DFT results

Formula & Symmetry & System & Functional & Remark & Highest optical phonon frequency at Γ [cm^-1] & observed \\
\hline
Y5C & #166 & at the lattice parameters of La5C & rVV10 & without LO-TO splitting & 325 & - \\
Cu2In & Cmcm & at 8 GPa & HISS & without LO-TO splitting & 226 & - \\
SnHfO4 & #65 & P = 7.5 GPa & PET-MAD-S 1.6+D3(BJ) (machine-learned potential) & without LO-TO splitting & 826 & - \\
Si6GeC5 & P31m & +3% shear strain between [1-100] and [0001] & GGA-PBEsol & without LO-TO splitting & 807 & - \\
AuNaRb3ICl2 & #6 & - & r²SCAN & without LO-TO splitting & 151 & - \\
Al2Ru3Si & #65 & - & HSE06 & without LO-TO splitting & 362 & - \\
Li4OCl2 & #139 & - & GGA-PBEsol & without LO-TO splitting & 618 & - \\
InScN2 & #129 & - & LDA & without LO-TO splitting & 604 & - \\
zinc-blende HgSe & - & [111] axis strained by -1.5%, remaining dimensions unchanged & MACE-MPA-0 (machine-learned potential) & without LO-TO splitting & 109 & unstrained HgSe (F-43m): highest zone-centre phonon = 132 cm⁻¹ (far-infrared reflectivity) \\
rutile GeO2 & P42/mnm & +2.25% shear strain between [001] and [110] & r²SCAN & without LO-TO splitting & 856 & unstrained GeO2 (rutile, P42/mnm): highest zone-centre phonon = 870 cm⁻¹ (single crystal, nonpolarized backscattering Raman) \\
IrNiRu2Sr2As4 & #21 & (010) plane strained biaxially by -3.6% & PET-OMat-S (machine-learned potential) & without LO-TO splitting & 288 & - \\
AgCN & #183 & - & r2SCAN+D3(BJ) & doubtful: it relaxed to a cell whose proportions differ from the given one's by over 8%; without LO-TO splitting & 2276 & AgCN (R3m): highest zone-centre phonon = 2164 cm⁻¹ (powder, infrared spectroscopy) \\
PbAg2SeTe2 & #36 & - & GGA-PBEsol & without LO-TO splitting & 161 & - \\
Mo2WTaS8 & #156 & (0001) plane strained biaxially by +0.5% & r2SCAN+D3(BJ) & without LO-TO splitting & 462 & - \\
AuIrTi4 & #123 & at the lattice parameters of Ti4IrCu & PET-OMat-S (machine-learned potential) & without LO-TO splitting & 351 & - \\
Zn3PdCu2 & #123 & - & GGA-PBEsol & without LO-TO splitting & 208 & - \\
Mg4Zn2S4TeSe & Cm & - & HSE06 & without LO-TO splitting & 349 & - \\
K6OTe2 & #225 & - & MACE-MPA-0 (machine-learned potential) & without LO-TO splitting & 314 & - \\
IrBaGe & #129 & (001) plane strained biaxially by -1.5% & GGA-PBEsol & without LO-TO splitting & 246 & - \\
LuGeNO2 & #74 & at the lattice parameters of LaGeNO2 & r²SCAN & without LO-TO splitting & 657 & - \\
PtAuIn & Imma & - & r²SCAN & without LO-TO splitting & 197 & - \\
Ge2BiSbTe5 & Cm & - & GGA-PBEsol & without LO-TO splitting & 159 & - \\
YFrSe2 & #166 & - & HISS & without LO-TO splitting & 209 & - \\
WGe2 & #139 & (001) plane strained biaxially by +2% & GGA-PBEsol & without LO-TO splitting & 269 & - \\
InTa3 & #123 & - & PET-MAD-S 1.6 (machine-learned potential) & without LO-TO splitting & 169 & - \\
scheelite NbLaO4 & - & (001) plane strained biaxially by +1.6%, remaining dimensions unchanged & GGA-PBEsol & without LO-TO splitting & 781 & NbLaO4 (C2/c): highest zone-centre phonon = 803 cm⁻¹ (at room temperature, by Raman spectroscopy, on a polycrystal) \\
WVNb & #164 & +1.8% shear, axes [0001] and [1-100] & HSE06 & without LO-TO splitting & 279 & - \\
Hg4SSeTe2 & I-42m & -2.4% uniaxial strain along [110] & Stillinger-Weber (force field) & without LO-TO splitting & 327 & - \\
Sn3SiGe4 & #8 & P = 1.5 GPa & r²SCAN & without LO-TO splitting & 353 & - \\
ZnHg3STe3 & #160 & (11-20) plane strained biaxially by +2.4%, remaining dimensions unchanged & GGA-PBEsol & without LO-TO splitting & 245 & - \\
GeTe2 & #164 & - & optB88-vdW & without LO-TO splitting & 148 & - \\
Pd3Sn & Pmmn & - & r²SCAN & without LO-TO splitting & 202 & - \\